Simulation summary

Compound & Space group & Case & Method & Result & lab value \\
\hline
GaBr$_{2}$I & C2/m, #12 & - & DD-PBE0 & calculated bandgap 4.66 eV & - \\
AuCd-type MoPt & - & +0.5% uniaxial strain along [100] & DFT-r2SCAN & cell parameter a 4.498 angstrom; b-axis length 2.727 angstrom; unit-cell edge length c 4.947 angstrom; theoretical density 15.93 g cm⁻³; mean NN distance 2.727 angstrom; shortest Pt–neighbor distance in the first coordination shell 2.727 angstrom & MoPt (Pmma): a = 4.475, b = 2.729, c = 4.914 Å (on the paper's own axes); unstrained MoPt (phase not stated): density = 15.7 g/cm³ (approximate) \\